According to rSCAN, CoGaSn in F-43m has a V/N of 16.8 Å³ per atom. According to PBEsol, Au2CuSbSe4 in I-42m (at 1.5 GPa) has a V/N of 24.4 Å³ per atom. According to PBEsol, In3BAs3Sb in Pm has a V/N of 25.5 Å³ per atom. At the AM05 level, BaBiO2I in I4mm shows a V/N of 24.6 Å³ per atom. In experiments on BaBiO2I (Cmcm), the volume is 24.69 Å³/atom (diffraction). According to Stillinger-Weber (force field), hexagonal CdTe ((11-20) biaxial strain, ε = +0.75%) has a V/N of 34.8 Å³ per atom. When unstrained CdTe (F-43m) is measured, the volume is 34.01 Å³/atom (diffraction). At the r²SCAN level, VAu4 in Fmmm shows a V/N of 16.6 Å³ per atom. According to PBEsol, Pd2InF8 in C2/m (ε_[010] = -0.5%, uniaxial) has a V/N of 13.9 Å³ per atom. According to HSE06, CsRbBr2F2 in I4mm has a V/N of 29.9 Å³ per atom. According to GAM, PbGe2SSeTe in I4mm has a V/N of 29.7 Å³ per atom. According to PET-OMAD-S (machine-learned potential), CdZn3W4Se16 in P2 has a V/N of 22.4 Å³ per atom. At the r²SCAN level, Al3B3As4Sb2 in P3m1 ((0001) biaxial strain, ε = -0.75%) shows a V/N of 19.8 Å³ per atom. At the rMS-RPBEl level, TiSiC2 in P6_3mc ((10-10) biaxial strain, ε = -3%) shows a V/N of 11.4 Å³ per atom. According to HSEsol, Ag2FeSnS4 in Fmm2 has a V/N of 22.4 Å³ per atom. Experiment gives Ag2FeSnS4 (I-42m) a volume of 22.57 Å³/atom (diffraction). At the mBEEF level, KMg2Cd2As3 in R-3m shows a V/N of 25.7 Å³ per atom. According to CAM-B3LYP, AgTl4AlSe8 in P-42m has a V/N of 30.4 Å³ per atom. At the N12 level, ZnInGaTe2Se2 in C2 shows a V/N of 28.8 Å³ per atom. According to HSE06, Nb5VMo2 in C2 has a V/N of 16.6 Å³ per atom. According to HSE06, Sc2ZnCdSn2 in Amm2 has a V/N of 21.3 Å³ per atom. At the vdW-DF3-opt2 level, GeSi5C2 in Amm2 (at 4.5 GPa) shows a V/N of 14.7 Å³ per atom. According to mBEEF, ScRh2PtB in P4/mmm has a V/N of 13.8 Å³ per atom. According to HSE06, SiSn in Cm (at 6 GPa) has a V/N of 24.8 Å³ per atom. According to PET-OMat-S (machine-learned potential), RhIr7 in Fm-3m has a V/N of 14.4 Å³ per atom. At the HSE06 level, stannite CuMn2InSe4 ((001) biaxial strain, ε = -0.75%) shows a V/N of 25.2 Å³ per atom. According to BEEF-vdW, Hg3SeTe2 in I-4m2 (ε_[100] = -0.75%, uniaxial) has a V/N of 36.1 Å³ per atom. At the LDA level, TaPd2 in I4/mmm shows a V/N of 15.2 Å³ per atom. When TaPd2 (Immm) is measured, the volume is 15.36 Å³/atom (diffraction). At the EAM (force field) level, Ta2W2Ti in I4mm shows a V/N of 16.9 Å³ per atom. At the r²SCAN level, La2InGa in Fm-3m shows a V/N of 29.0 Å³ per atom. According to LDA, ZrTiNi2Ge4 in P4mm has a V/N of 14.6 Å³ per atom. At the PBEsol level, NaAu3TiS4 in P-43m shows a V/N of 22.6 Å³ per atom. According to CHGNet 0.3.0+D3(BJ) (machine-learned potential), LaIBr2 in Cmc21 (-1% uniaxial strain along [100]) (remark: doubtful: it relaxed to a cell whose proportions differ from the given one's by over 8%) has a V/N of 32.5 Å³ per atom. At the rev-vdW-DF2 level, BaP3 in P2_1/c shows a V/N of 25.6 Å³ per atom. According to r²SCAN, Ga4AlN5 in I-4m2 (at 8 GPa) has a V/N of 10.8 Å³ per atom.